First-principles data

[DFT (PBEsol)] SrZnInCd2 (C2): average DOS within approximately ±0.4 eV of the Fermi level = 0.465 states/eV per atom, largest normal-mode wavenumber at the simulation cell's Brillouin-zone center = 191.7 cm-1
[HSE06 hybrid DFT] CdZn4Se2Te3 (R3m), +2% uniaxial strain along [1-100]: atomic volume = 28 A^3/atom
[r2SCAN meta-GGA] RbLiHgTe (F-43m): atomic volume = 32 A^3/atom
[DFT-LDA] Pt3Au2Cu (P-3m1), -1.5% uniaxial strain along [1-100], other dimensions held: average DOS within approximately ±0.2 eV of the Fermi level = 0.538 states/eV per atom
[DFT (PBEsol)] Ag2Al2Se3Te (C2): atomic volume = 25 A^3/atom
[r2SCAN meta-GGA] K2PtP2 (Cmcm) (remark: doubtful): me* = 0.86 m_e
[AK13] Cd2MgS2Te (I-4m2): calculated Eg (direct) = 2.445 eV
[HSE06 hybrid DFT] W4Cu3 (P6/mmm) (remark: doubtful: the k-mesh, or the interpolation on it, may be too coarse): average DOS within approximately ±0.2 eV of the Fermi level = 0.662 states/eV per atom
[DFT (PBEsol)] Be2Hg2ZnS5 (I-4m2), -3.6% uniaxial strain along [110], other dimensions held: calculated band-gap energy = 1.0 eV
[GAM] Sc4PdNi2Cu (R-3m), +0.5% biaxial strain in the (10-10) plane: average DOS within approximately ±0.2 eV of the Fermi level = 0.757 states/eV per atom, total energy per atom referenced to zero strain = 0.332 meV per atom, direction-averaged in-plane stress σip (positive for tension) = 0.823 GPa
[DFT (PBEsol)] CaAg2In (Fm-3m) (remark: without LO-TO splitting): highest Γ-point phonon frequency = 203 cm-1
[HSE06 hybrid DFT] InAlAsSb (P222_1): calculated Eg (direct) = 0.738 eV
[TM] Cu3BiTe4 (C2/m) (remark: doubtful: it includes the strain energy of another functional's geometry): heat of formation = 0.0 eV/atom
[mBJ] Na8SeO3 (Pm-3m): me* = 0.50 m_e
[r2SCAN meta-GGA] BeMg3Te4 (Cm), -0.5% uniaxial strain along [010]: total energy per atom referenced to zero strain = 0.113 meV per atom, uniaxial normal stress (compression negative) = -0.237 GPa
[HSE06 hybrid DFT] Li2IrGa (F-43m): atomic volume = 13 A^3/atom; vs experiment: Li2IrGa (Fm-3m): volume = 13.77 Å³/atom (diffraction)